First-principles data

monoclinic SnGeSi₆ (Pm), uniaxially strained by +1.5% along [010], zero transverse strain by PET-MAD-S 1.6 (machine-learned potential) => energy relative to the unstrained cell 2.095 meV/atom, uniaxial stress, positive in tension 2.021 GPa
L12 InLa₃ (Pm-3m) by r2SCAN => bulk modulus 39 GPa
tetragonal Ru₂YP₂ (I4/mmm), -2% [001] uniaxial strain by PET-OMat-S (machine-learned potential) => energy relative to the unstrained cell 4.407 meV/atom, uniaxial stress, positive in tension -4.492 GPa
tetragonal ZrAl₂MgO₆ (P4/mmm) by MACE-MPA-0 (machine-learned potential) => volume 9.7 Å³ per atom
cubic silver chloride (AgCl) (Pm-3m) by MACE-MPA-0 (machine-learned potential) => volume 19.9 Å³ per atom [experimental value: AgCl (Fm-3m): volume 21.33 Å³/atom (diffraction)]
PtNiSi2 (Pmn21) by LAK => density of states within about 0.2 eV of the Fermi level 0.263 states/eV per atom
B2 AgMg, under 8 GPa by r²SCAN+rVV10 => volume 16.2 Å³ per atom [experimental value: AgMg (Pm-3m) at ambient pressure: volume 17.64 Å³/atom (diffraction)]
orthorhombic Nb₃AsP₂ (Fdd2) by optB88-vdW => energy relative to the C2 order 5.251 meV/atom